Cu2SnSeS2 (Cmc21); r2SCAN+rVV10; total magnetic moment per atom: 0.00 μB per atom
Mg6 O8 V1 (Fm-3m, No. 225); r²SCAN; crystallographic density Dx: 3.64 g/cm3; ΔE vs. competing phases: 27 meV atom⁻¹; cohesive energy of the solid: 5.40 eV per atom
Mg1 O16 Pb15 (Cm, No. 8); HSE06+D3; calculated fundamental gap including spin–orbit effects: 2.90 eV; crystallographic density Dx: 9.58 g/cm3; ΔE vs. competing phases: 61 meV atom⁻¹
PrCd3P3 (P63/mmc); a search for surface states (r2SCAN+rVV10) (remark: 4f levels left out); calculated intrusion of empty surface bands into the bulk gap: 0.00 eV; calculated in-gap extent of occupied surface states above the bulk VBM: 0.09 eV; calculated energy range of the band gap covered by surface states: 0.09 eV
Pr2BeSb4 (P-4m2); r2SCAN+rVV10 (remark: 4f levels left out); calculated E_gap: 0.00 eV
La2Sn2O7 (C2/m); r2SCAN+rVV10; mean atomic volume: 17.7 Å³/atom
Co1 Ga5 Np1 (P4/mmm, No. 123); r²SCAN; total magnetic moment per atom: 0.00 μB per atom
B6 Cd1 Hf1 O18 Sr6 (R-3, No. 148); HSE06; calculated Eg^dir: 6.09 eV
Ag1 Au1 Cl4 (C2/c, No. 15), scheme: MBD-FI, parts: layers; HSE06+TS (on r2SCAN+D4's structures); HSE06+TS exfoliation energy: 10.8 meV/Å²
La3 N6 Nb2 (I4/mmm, No. 139); r²SCAN; mean atomic volume: 15.2 Å³/atom [measured: volume = 15.17 Å³/atom (155 K, diffraction)]
Ca3 Cu1 Si2 (Pnma, No. 62); r2SCAN+rVV10; calculated E_gap: 0.00 eV
Sn15VTe16 (Im-3m); r2SCAN+rVV10; shear modulus G: 31 GPa; elastic modulus (E): 77 GPa
LaTiSbO6 (P312); HSEsol; calculated Eg^dir: 4.89 eV; calculated fundamental gap including spin–orbit effects: 4.75 eV; crystallographic density Dx: 5.63 g/cm3; ΔE vs. competing phases: 12 meV atom⁻¹
O11 Sr2 Ta8 (I4/mmm, No. 139); r²SCAN; mean atomic volume: 13.2 Å³/atom
Mo3Al2C (P4132), (310) surface; r2SCAN+rVV10; E_surf: 2.66 J/m^2
Cd1 Hg1 Te2 (P-4m2, No. 115), interstitial H atom (H_i); r2SCAN+rVV10 (remark: may include the filling of a band); binding energy Eb of one inserted H atom: -1.48 eV
La2 Ni9 Sb1 (Cmmm, No. 65); r²SCAN; crystallographic density Dx: 8.65 g/cm3; cohesive energy of the solid: 4.66 eV per atom; D(EF): 0.65 per eV per atom
N8 Si1 Ti7 (Fm-3m, No. 225), interstitial H atom (H_i); r²SCAN; binding energy Eb of one inserted H atom: -1.60 eV; ΔV on adding one H atom: 4.7 Å^3; M_tot(host cell + one H atom) − M_tot(host cell): 0.00 μ_B
Ba3MgIr2O9 (P63/mmc); r²SCAN; maximum local magnetic moment: 0.73 μ_B; magnetic polarization J: 0.00 T; absolute value of the spin polarization at EF: 0.00 %; energetic preference for ferromagnetism over the lowest-lying alternative ordering: -6.7 meV per magnetic atom
Bi31 Fe1 O32 Se16 (P4mm, No. 99); r²SCAN (remark: the magnetic order is undecided); total magnetic moment per atom: 0.06 μB per atom
Cd1 H1 Sb1 Sr1 (01-11) surface (P3m1, No. 156); r2SCAN+rVV10 (remark: may be polar); E_surf: 0.80 J/m^2
Sr2Cu3Ge5 (Ibam), (021) surface; r²SCAN; E_surf: 0.81 J/m^2
Ge1 Si2 V5 (1 0 2) surface (I4/mcm, No. 140); PBEsol; E_surf: 2.64 J/m^2
Ge1 Sc2 Se4 (1 0 0) surface (Fd-3m, No. 227); r2SCAN+rVV10 (remark: may be polar); E_surf: 0.69 J/m^2